* Heusler ScPd2Al (Fm-3m): DFT (LDA) volume 15.2 A^3/atom
* AlB2-type tantalum diboride (P6/mmm), under uniaxial strain of -3.6% in the [11-20] direction: DFT-PBEsol volume 8.9 A^3/atom; vs measured: unstrained TaB2 (P6/mmm): volume = 8.98 Å³/atom (diffraction)
* TiNbAl2 (I-4m2): DFT-PBE volume 16.6 A^3/atom
* ordered CdSe0.25S0.75 (Cm): DFT-PBEsol volume 25.6 A^3/atom
* marcasite FeS2 (Pnnm), at 5 GPa: DFT (LDA) volume 12.4 A^3/atom; vs measured: FeS2 (Pnnm) at ambient pressure: volume = 13.61 Å³/atom (diffraction)
* half-Heusler LiGaSi: DFT-r2SCAN volume 16.7 A^3/atom; vs measured: volume = 18.83 Å³/atom (diffraction)
* ordered Ga0.5Al0.5N (R3m), (0001) biaxial strain, ε = +0.8%: DFT-PBEsol volume 11.1 A^3/atom
* zinc-blende gallium phosphide, under 0.5 GPa: GFN1-xTB (tight binding) volume 22.4 A^3/atom; vs measured: GaP (F-43m) at ambient pressure: volume = 20.24 Å³/atom (diffraction)